{"formula": "CrAmTeO6", "sg": "P-31c", "xc": "r2SCAN+U", "energy offset ΔE to the next same-spin valence band [eV]": 0.00}
{"formula": "La2RhZn7", "sg": "P-4m2", "xc": "DFT (r2SCAN)", "E_f [eV/atom]": -0.40}
{"formula": "Cr21Fe2C6", "sg": "Fm-3m", "xc": "DFT (r2SCAN)", "3d-projected local density of states at the Fermi level per eV per chromium atom": 0.76, "3d-projected local density of states at the Fermi level per eV per iron atom": 0.26, "2p-projected local density of states at the Fermi level per eV per carbon atom": 0.058}
{"formula": "Li2SrGeO2S2", "sg": "C2", "xc": "DFT (r2SCAN)", "n-type DOS effective mass [m0]": 0.45, "N_c at 300 K [per cm³]": 7.6e+18, "energy of the next conduction band above the lowest one [eV]": 1.53, "hole effective mass m_p* [m0]": 5.4, "effective hole mass for density of states calculations [m0]": 8.5, "hole effective density of states (Nv) at 300 K [per cm³]": 6.2e+20}
{"formula": "Ga(PHS3)(SH)", "sg": "P1", "xc": "r2SCAN+rVV10", "m_e* at 7° from [1−10] [m0]": 1.7, "m_e* at 16° from [11−1] [m0]": 2.3, "m_e* at 22° from [101] [m0]": 6.1}
{"formula": "InGaNpCl6", "sg": "P4_2nm", "case": "237Np Mössbauer spectrum", "xc": "DFT (r2SCAN)", "isomeric shift of Np referred to NpAl2 [mm/s]": -3}
{"formula": "Zr6CoAs2", "sg": "P-62m", "xc": "DFT (r2SCAN)", "bulk elastic modulus [GPa]": 131}
{"formula": "Y3Mg3Au2Al", "sg": "P-62m", "xc": "DFT (r2SCAN)", "bare intraband plasma frequency ħω_p [eV]": 3.80, "minimum unscreened plasma energy over polarizations [eV]": 2.94, "lowest plasmon energy [eV]": 11.99, "LSPR quality factor −ε′/ε″ (λ = 633 nm)": 0.46, "total solar absorptance of an opaque surface [%]": 36, "VLT (10 nm film) [%]": 27}
{"formula": "HgAsO3", "sg": "P-31m", "xc": "DFT (r2SCAN)", "O quadrupolar coupling magnitude [MHz]": 7.72, "highest NQR transition frequency for O [MHz]": 2.19}
{"formula": "ScHf5Fe6", "sg": "Immm", "xc": "DFT (r2SCAN)", "average Sc Bader charge [e]": 1.46, "average Hf Bader charge [e]": 1.32, "average Fe Bader charge [e]": -1.34}
{"formula": "Na3Ac2BiS6", "sg": "C2/m", "xc": "r2SCAN+rVV10 shifted to the HSE06 gap", "direct absorption edge (α = 1 μm⁻¹) [eV]": 3.87, "calculated absorption onset energy minus bandgap [eV]": 0.28, "direct absorption edge (α = 10 μm⁻¹) [eV]": 3.92, "direct absorption coefficient at 589 nm [per μm]": 0.00, "ideal solar cell efficiency for a 0.5 μm thick absorber with direct absorption only [%]": 0.1}
{"formula": "Cs2ZnFe(CN)6", "sg": "Fm-3m", "xc": "hybrid DFT (HSE06)", "calculated band-gap energy [eV]": 5.95}
{"formula": "Ta2NiAl3", "sg": "R-3m", "xc": "DFT (r2SCAN)", "absorption cross section per unit volume of a small sphere in water from 400 to 700 nm [μm²/μm³]": 12, "absorption cross section per unit volume of a small sphere in water from 700 to 1350 nm [μm²/μm³]": 5.2}
{"formula": "C4H2Cl2O3", "sg": "P-1", "xc": "r2SCAN+rVV10", "electron effective mass [m0]": 5.70}
{"formula": "Ti2Ni2In", "sg": "P4/mbm", "xc": "DFT (r2SCAN)", "reflectance at 450 nm [%]": 57, "reflectance at 550 nm [%]": 56, "reflectance at 633 nm [%]": 60, "reflectance at 650 nm [%]": 60}
{"formula": "La11Zn4In9", "sg": "Cmmm", "xc": "DFT (r2SCAN)", "magnetic moment [μB per atom]": 0.08}
{"formula": "MgHg2Se2S", "sg": "Cmc2_1", "xc": "r2SCAN+rVV10 shifted to the HSE06 gap", "refractive index at 589 nm for light polarized along a": 2.79, "n_b(589 nm)": 2.82, "RI at 589 nm (along c)": 2.86}
{"formula": "Sr3In2Ga3", "sg": "Cmcm", "xc": "DFT (r2SCAN)", "calculated band-gap energy [eV]": 0.00}
{"formula": "LiTiI4", "sg": "P2/m", "xc": "r2SCAN+U+rVV10", "Ti magnetic moment [Bohr magnetons]": 0.97}
{"formula": "beta′-LiNiPO4", "experiment": "LiNiPO4 (Pnma): bulk modulus = 94 GPa (powder, synchrotron XRD in a diamond anvil cell to 39.7 GPa)", "xc": "r2SCAN+U", "rate of change of the band gap with pressure [meV/GPa]": 22.5, "calculated volumetric deformation potential of the energy gap [eV]": -3.01, "calculated direct band gap deformation potential ∂E_g,dir/∂ln V [eV]": -3.38, "relative change in magnetic moment per unit volumetric strain, (dM/M)/(dV/V)": 0.00, "bulk modulus B [GPa]": 134}
{"formula": "La3ZnAl2", "sg": "P4/mmm", "xc": "DFT (r2SCAN)", "minimum lanthanum–zinc bond distance d_min [Å]": 3.26, "minimum lanthanum–aluminum bond distance d_min [Å]": 3.28}
{"formula": "Pd8Sb2As", "sg": "C2/m", "xc": "DFT (r2SCAN)", "shear elastic modulus [GPa]": 27.3, "Young's modulus E [GPa]": 77.1, "transverse contraction ratio": 0.41, "density [g/cm³]": 10.7, "bulk modulus B [GPa]": 145, "elastic anisotropy index Aᵁ": 1.9}
{"formula": "Sr2La2Cr3MoO12", "sg": "C2/m", "xc": "r2SCAN+U", "hole effective mass along [010] [m0]": 1.3, "hole effective mass at 3° from [101] [m0]": 11}
{"formula": "Ba3Ga2SnO8", "sg": "P-3m1", "xc": "DFT (r2SCAN)", "Ba 5p orbital occupancy per atom": 5.9, "barium 5p band centre (filled states only, valence band top at zero) [eV]": -10.72, "Ga 4s orbital occupancy per atom": 0.5, "gallium 4s band centre (filled states only, valence band top at zero) [eV]": -5.53, "Ga 4p orbital occupancy per atom": 0.8, "gallium 4p band centre (filled states only, valence band top at zero) [eV]": -3.18}